Computed values

Task: estimate the SevenNet-l3i5 (machine-learned potential) result for triclinic intermetallic MnNi₄Au (space group P-1) (remark: not the ground state).
Answer: V/N 12.4 Å^3/atom

Q: What does r2SCAN meta-GGA give for Sn5S3SeTe (space group R3m)?
A: The V/N is 27.1 Å^3/atom.

Q: What does r2SCAN meta-GGA give for CaPdCuGa2 (space group I-4m2) (at 10 GPa)?
A: The V/N is 16.5 Å^3/atom.

Q: What does DFT (PBEsol) give for monoclinic ruthenium bismuth oxide (RuBi₂O₆) (space group C2/m) (+0.8% biaxial strain in the (100) plane)?
A: The V/N is 13.2 Å^3/atom.

Q: What does r2SCAN meta-GGA give for rhombohedral intermetallic Mg₄PdCu₂ (space group R-3m)?
A: The V/N is 17.2 Å^3/atom.

Q: What does r2SCAN meta-GGA give for orthorhombic In₂B₂N₃As (space group Imm2)?
A: The V/N is 13.3 Å^3/atom.

Q: What does HSE06 hybrid DFT give for orthorhombic intermetallic Ni₂PtAl₃ (space group Cmmm)?
A: The V/N is 12.7 Å^3/atom.

Q: What does r2SCAN meta-GGA give for Cs2MgBr2Cl2 (space group I4/mmm)?
A: The V/N is 33.7 Å^3/atom.

Q: What does r2SCAN meta-GGA give for tetragonal calcium iron platinum silicide (CaFePtSi₂) (space group I-4m2)?
A: The V/N is 16.2 Å^3/atom.

Q: What does DFT (PBEsol) give for triclinic aluminum gold oxide (Al₃AuO₆) (space group P-1)?
A: The V/N is 10.1 Å^3/atom.

Task: estimate the PET-OMAD-S (machine-learned potential) result for chalcopyrite CuGaS2 (space group I-42d).
Answer: V/N 18.3 Å^3/atom
In experiments on it, the volume is 18.75 Å³/atom (diffraction).

Task: estimate the MACE-MPA-0 (machine-learned potential) result for Sc3Pd2Al3Ga (space group P-6).
Answer: V/N 18.0 Å^3/atom